Calculated properties

Task: estimate the HSE06 result for PbBiO2Cl (I4mm).
Answer: calculated electronic band gap 2.8 eV
When PbBiO2Cl (alloy, I4/mmm) is measured, the band gap is 2.4 eV (absorption edge in diffuse reflectance at ambient pressure).

Task: estimate the r2SCAN result for K2O6SbTa (Imma).
Answer: formation energy from the elements -2.3 eV atom⁻¹

Q: What does HSE06 give for AsCd2I (I-42d)?
A: The calculated E_g (direct) is 1.52 eV.

Q: What does linear response in PBEsol give for HfSSi (P4/nmm)?
A: The electron-phonon coupling parameter λ_el-ph is 0.15.

Q: What does rev-vdW-DF2 give for Cu2KS2 (Imm2)?
A: The net magnetic moment μ is 0.0 μ_B/atom.

Task: estimate the r2SCAN result for Be3Pt4 (P4/mmm).
Answer: intrinsic resistivity at 300 K 3 uOhm cm

Task: estimate the r2SCAN+U, with faces that PET-OMat relaxed and DFT didn't result for O2-LiCoO2 (P63mc).
Answer: formation energy of a 5 nm nanoparticle (slabs relaxed with an MLIP only) -1.606 eV atom⁻¹

Task: estimate the r2SCAN result for Mg3N2Zr (P-3m1).
Answer: lowest principal resistivity ρ_min at 300 K (phonon scattering only) 8.27 uOhm cm, ratio of the resistivity along the least conductive direction to that along the most conductive 10.17, r2SCAN electron-phonon resistivity at 77 K in the Ziman approximation 1.13 uOhm cm, r2SCAN phonon-limited TCR at 300 K 0.422 % per K, Drude relaxation time at 300 K (r2SCAN) 20.8 fs and intraband plasma energy at the r2SCAN level 4.46 eV

Task: estimate the r2SCAN, averaged at 300 K result for strontium zinc oxide (Pnma).
Answer: avg. m_h* 2.21 m_0

Task: estimate the r2SCAN+rVV10 result for BiRbS2 (P21/c).
Answer: crystal density 4.75 g cm⁻³ and cohesive energy E_c 3.24 eV atom⁻¹

Q: What does r2SCAN give for tin monoxide (Pca21)?
A: The electronic dielectric constant is 6.18.

Q: What does r2SCAN give for YbAg (Pm-3m)?
A: The net magnetic moment μ is 0.0 μ_B/atom.

Task: estimate the r2SCAN result for Cu3Au-type PbPt3 (wavelength: 633, thickness: 10).
Answer: CIE b* 2, CIE 1976 a,b chroma 7, solar absorption efficiency of a flat surface 42 %, visible light transmittance of a film 10 nm thick 7 %, spectral width of the hyperbolic region 0.00 eV and polarised reflectance contrast ΔR at 633 nm 0 points

Q: What does r2SCAN+rVV10 give for BaBr2F (Cmce)?
A: The net magnetic moment μ is 0.0 μ_B/atom.

Task: estimate the HSE06+D3 result for LiP3Si2 (Imm2).
Answer: V/N 18 Å³ per atom

Task: estimate the r2SCAN result for Cs2FH (P4/mmm).
Answer: net magnetic moment μ 0.0 μ_B/atom

Q: What does r2SCAN+rVV10 give for B2KO6Ta (Pmn21)?
A: The formation energy from the elements is -2.8 eV atom⁻¹.

Q: What does r2SCAN give for BaCuSb (P63/mmc)?
A: The V/N is 29 Å³ per atom.

Q: What does r2SCAN with independent particles and HSE06's gap, where absorption reaches 1 per μm give for B2K3Nb3O12 (P31m) (remark: 0.64 eV above the gap)?
A: The E(α = 1 μm⁻¹) is 4.56 eV.

Q: What does r2SCAN give for aluminum arsenate (P2/c)?
A: The calculated E_g (direct) is 3.46 eV.

Task: estimate the r2SCAN result for Ga3RuY (Pm-3m).
Answer: spin polarization of the current (negative for minority spin) 0.0 %, ħω_p (minimum over directions) 3.45 eV, largest plasma energy ħω_p along any direction 3.45 eV, resistivity scaling figure of merit ρ_0 × λ 21.4 10⁻¹⁶ Ω m², resistivity–mean free path product along the most favorable axis 21.4 10⁻¹⁶ Ω m² and (ρλ)_max (worst axis) 21.4 10⁻¹⁶ Ω m²

Task: estimate the r2SCAN+rVV10 result for TlAuCl4 (C2/c).
Answer: net magnetic moment μ 0.0 μ_B/atom

Task: estimate the PBEsol, Reuss's bound at 300 K result for TiAl3-type Ga3Nb.
Answer: B_R (300 K, PBEsol) 130.8 GPa

Q: What does r2SCAN give for AgO2 (P42/mnm)?
A: The crystal density is 6.69 g cm⁻³, the E_compound − E_competing phases is 383 meV per atom, the cohesive energy E_c is 2.58 eV atom⁻¹ and the electronic DOS g(E_F) is 0.35 per eV per atom.

Q: What does r2SCAN, for the best-conducting or the mean polarisation give for NbSiTe (P4/nmm)?
A: The energy of the first plasmon for the polarisation of highest conductivity or averaged over polarisations is 19.02 eV.

Q: What does r2SCAN give for NiSbTe (P3m1)?
A: The crystal density is 7.43 g cm⁻³, the E_compound − E_competing phases is 47 meV per atom, the cohesive energy E_c is 3.34 eV atom⁻¹ and the electronic DOS g(E_F) is 0.36 per eV per atom.

Task: estimate the r2SCAN result for F4RbSc (P4/mmm).
Answer: net magnetic moment μ 0.0 μ_B/atom

Q: What does HSE06 give for In2Se2Te (R3m)?
A: The calculated E_g (direct) is 0.36 eV.

Task: estimate the r2SCAN result for strontium metatantalate (Pbam).
Answer: low-frequency dielectric constant 38
In the lab, SrTa2O6 (phase not stated) shows a static permittivity of 110.

Q: What does phonons alone in r2SCAN, at 300 K give for SbSiTa (P4/nmm)?
A: The electronic mean free path ℓ at T = 300 K calculated with r²SCAN is 15.4 nm.

Q: What does r2SCAN with independent particles and G0W0's gap, where absorption reaches 1 per μm give for AgF5Mg (C2/c) (gap: G0W0, wavelength: 589, thickness: 500)?
A: The E(α = 1 μm⁻¹) is 4.78 eV.

Task: estimate the r2SCAN result for Li4TeO5 (P-1).
Answer: crystal density 4.29 g cm⁻³, E_compound − E_competing phases -45 meV per atom and cohesive energy E_c 4.19 eV atom⁻¹